Compound & Symmetry & Functional & Remark & Result & experiment \\
\hline
As1 Ca1 Rh1 & No. 198 & PBEsol & - & formation energy -0.82 eV per atom & - \\
Al1 Sb1 & No. 205 & PBEsol & doubtful: the gap is so narrow that the bands may be crossed or inverted & calculated band-gap energy 0.02 eV & Al1 Sb1 (F-43m): band gap = 1.68 eV (27 K) \\